Calculated properties

compound & symmetry & case & functional & remark & result & measured \\
\hline
GeSi3 & Pmc21 & - & GGA-PBEsol & - & frequency of the lowest Γ-point optical mode (negative values denote imaginary frequencies) 72.49 1/cm & - \\
HfSiO4 & C2/m & - & r²SCAN & - & calculated minimum direct band gap 5.418 eV & - \\
Ba2ScTaO6 & P4/mmm & -1.2% biaxial strain in the (001) plane & GGA-PBE & - & frequency of the lowest Γ-point optical mode (negative values denote imaginary frequencies) 32.40 1/cm & - \\
Pb2TeSeO6 & Pm & -2% uniaxial strain along [010] & r²SCAN & - & calculated VBM–CBM gap 2.83 eV & - \\
ordered PbHf0.5Ti0.5O3 & Pmm2 & - & r2SCAN+rVV10 & - & mean atomic volume 13.4 Å³/atom & - \\
Mn2STe & R-3m & - & GGA-PBEsol & - & average band velocity magnitude at E_F 2.250 10⁵ m/s; highest spin moment of any atom 3.681 Bohr magnetons & - \\
YNbO4 & P21/c & -2.4% uniaxial strain parallel to [001] & GGA-PBE & - & mean atomic volume 13.2 Å³/atom & unstrained YNbO4 (C2/c): volume = 12.36 Å³/atom (diffraction) \\
ordered K0.5Na0.5I & R-3m & -3% (0001) biaxial strain & GGA-PBEsol & - & frequency of the lowest Γ-point optical mode (negative values denote imaginary frequencies) 53.28 1/cm & - \\
Pb2P2S7 & C2 & +0.5% uniaxial strain parallel to [001] & PET-OMat-S (machine-learned potential) & doubtful: it relaxed to a cell whose proportions differ from the given one's by over 8% & elastic strain energy 0.057 meV per atom; uniaxial stress (tension positive) 0.119 GPa & - \\
V9CrFe2Ga4 & Pm & - & GGA-PBE & - & net spin moment 0.00 μB per atom & - \\
wurtzite MgSe & P63mc & - & GGA-PBEsol & without LO-TO splitting & highest Γ-point phonon frequency 289 1/cm & - \\
WTe2 & - & 2D sheet, in-plane uniaxial ε = -0.8%, ⊥ shortest lattice translation & CHGNet 0.3.0 (machine-learned potential) & without LO-TO splitting & highest Γ-point phonon frequency 192 1/cm & - \\
W3Mn3B4 & Amm2 & +2% uniaxial strain parallel to [001] & GGA-PBEsol & - & mean atomic volume 10.1 Å³/atom & - \\
GeSn2 & P-3m1 & - & r²SCAN & - & DOS near E_F (about ±0.2 eV) 0.060 states/eV per atom & - \\
InGaAlP3 & P3m1 & fixed InGaAlAs3 cell & GGA-PBE & - & G_Hill 36.29 GPa; Young's modulus (Voigt–Reuss–Hill average) 83.02 GPa; stiffness matrix element C11 90.48 GPa; stiffness matrix element C12 15.35 GPa; stiffness matrix element C13 9.62 GPa & - \\
CsCuH2O2 & C2 & - & HSE & - & calculated VBM–CBM gap 4.12 eV & - \\